| Compound | Symmetry | Case | Functional | Remark | Calculated band gap [eV] | measured |
|---|---|---|---|---|---|---|
| Mo5 W2 | C2/m | -1.5% axial strain in the [001] direction | DFT-r2SCAN | - | 0.0 | - |
| Cd1 Hg1 Te2 | P3m1 | +1.2% axial strain in the [1-100] direction | PBE+D3 | - | 0.0 | - |
| delafossite LuAgO<sub>2</sub> | R-3m | at p = 1.5 GPa | vdW-DF | - | 2.0 | - |
| Br12 Pt1 Rb4 Ti1 | P-3m1 | +1.6% (0001) biaxial strain | DFT-HSE06 | - | 2.4 | - |
| 10H-zinc sulphide | - | under biaxial strain of +1.6% in the (10-10) plane, other dimensions fixed | HSE06@PBE | - | 3.2 | unstrained ZnS (β (cubic)): band gap 3.6 eV (direct) |
| Ba1 Ca1 O6 Sn2 | P4mm | - | SCAN | - | 1.2 | - |
| Li1 S6 Ti3 | P-3m1 | cell parameters taken from LiMo<sub>3</sub>S<sub>6</sub> | DFT (LDA) | - | 0.0 | - |
| In2 S1 Se1 | P6<sub>3</sub>mc | at p = 1 GPa | HSE06@PBE | - | 1.3 | - |
| Ge2 Se1 Sn2 Te3 | Cm | - | DFT-PBE | - | 0.3 | - |
| Ge1 Si7 Sn4 | Cm | -2% axial strain in the [010] direction | DFT-PBEsol | - | 0.0 | - |
| Mn2PbP2 | P63/mmc | - | DFT (LDA) | - | 0.0 | - |
| 2H-tin disulfide | - | +1% (0001) biaxial strain | GW (G0W0 from PBE) | - | 2.0 | SnS2 (P-3m1): band gap 2.22 eV (single crystal, n-type, grown by chlorine vapor transport) |
| L21 Ni<sub>2</sub>MnIn | - | under biaxial strain of -2.4% in the (001) plane, other dimensions fixed | PW91 | - | 0.0 | - |
| Cu2 Ga2 S3 Se1 | C2 | C2 chemical order, 42% hetero-pairs | DFT-PBEsol | doubtful | 0.6 | CuGaS1.5Se0.5 (alloy, I-42d): band gap 2.29 eV (experimental value quoted from Samanta) |
| ScCu6Al6 | Immm | - | DFT-PBE | - | 0.0 | - |
| Al5 Rh2 | P6<sub>3</sub>/mmc | - | DFT-PBEsol | - | 0.0 | - |